First-principles data

| formula | space group | experiment | theory | bulk modulus [GPa] |
|---|---|---|---|---|
| Dy4GeSe3 | No. 139 | - | DFT-r2SCAN | 82 |
| YCu5Si3 | Pnma | - | DFT-r2SCAN | 135 |
| HfTaN | P4/nmm | - | DFT-r2SCAN | 236 |
| 2H-copper gallium oxide | No. 194 | CuGaO2 (delafossite, R-3m): bulk modulus 202 GPa (powder) | DFT-r2SCAN | 175 |